WSeTe in P-6m2 by SevenNet-l3i5 (machine-learned potential) (remark: doubtful: it includes the strain energy of another functional's geometry) => formation energy per atom -0.28 eV per atom
Ba3HfTi2O9 in P4mm, [001] axis strained uniaxially by -3% by r2SCAN+rVV10 => electron band mass 0.70 m₀
SnSe2, free-standing 2D crystal, biaxially strained in plane by +0.5% by RPBE => VBM depth below vacuum 5.84 eV
Ca4PI5 in I4/mmm by PET-OMAD-S+D3(BJ) (machine-learned potential) (remark: without LO-TO splitting) => highest phonon wavenumber at q = 0 (without LO–TO splitting) 335 1/cm
HfTi3N4 in C2/m, -3% (100) biaxial strain by GFN1-xTB (tight binding) => elastic strain energy 22.64 meV per atom, average in-plane stress (tensile positive) -13.91 GPa
Cd2SeTe in P3m1, +1.5% (0001) biaxial strain by DFT-PBE => elastic strain energy 2.953 meV per atom, average in-plane stress (tensile positive) 1.022 GPa
LaB6 in Pm-3m by PET-OMat-S (machine-learned potential) => V/N 10.2 A^3/atom [observed: volume = 10.26 Å³/atom (diffraction)]
Mg6GeZnSe8 in C2/m by MACE-MPA-0 (machine-learned potential) => lowest zone-center optical phonon frequency (negative if imaginary) 37.98 1/cm
AgInSeTe in I212121, -1.6% biaxial strain in the (001) plane by DFT-PBE => elastic strain energy 1.915 meV per atom, average in-plane stress (tensile positive) -0.601 GPa
Cs2InBiBrCl5 in I4mm, uniaxial ε_[001] = -2.25%, ε⊥ = 0 by DFT-PBE => computed band gap 1.23 eV
Li2TaNbO6 in C2/c by MACE-MPA-0 (machine-learned potential) => V/N 12.6 A^3/atom
HfSiO4 in Pmma by DFT-r2SCAN => formation energy per atom -3.25 eV per atom [observed: HfSiO4 (I41/amd): formation enthalpy = -2050 kJ/mol (powder, 298 K, drop solution calorimetry)]
BaPbZrHfO6 in Pmm2 by DFT-r2SCAN => electron band mass 0.59 m₀
Cs2HfCl3Br3 in R3m, P = 3 GPa by DFT-r2SCAN => V/N 29.6 A^3/atom
ZrHfPb2 in Pmma by PET-OMat-S (machine-learned potential) => elastic Debye temperature θD 169.1 K
Li4ScNbN4 in P2/m, in the Li4YNbN4 lattice by HSE03 => computed lowest direct band-gap energy E_dir 1.762 eV
CdHgSSe in P3m1 by Stillinger-Weber (force field) => lowest zone-center optical phonon frequency (negative if imaginary) 64.85 1/cm
Ga4TeSeS2 in P3m1, -2% (0001) biaxial strain by PBE0 => computed lowest direct band-gap energy E_dir 1.729 eV
SrPbTi2O6 in Fm-3m by DFT-PBEsol => density 6.749 g/cm^3, average nearest-neighbour interatomic distance 2.118 Å, unit-cell parameter a 7.823 Å, average of the 12 shortest interatomic distances from the Pb site 2.766 Å
KLaTi2O6 in Pmm2, strained +1.8% in shear between [001] and [010] by DFT-PBEsol => elastic strain energy 1.192 meV per atom, shearing stress 1.793 GPa
Cd3SSeTe in P3m1 by DFT-PBE => V/N 30.6 A^3/atom
HfZrO4 in Pmmn, -1.6% (001) biaxial strain by DFT (LDA) => distance from hafnium to the furthest atom in its first coordination sphere 2.292 Å, strain component in the direction normal to (001) 0.773 %
W2TeO9 in Cmmm, P = 2.5 GPa by PET-OMAD-S (machine-learned potential) => V/N 15.0 A^3/atom
PtCuAl4 in Cmmm, P = 9 GPa by DFT-PBEsol => D(E) averaged from about 0.2 eV below to about 0.2 eV above EF 0.322 states/eV per atom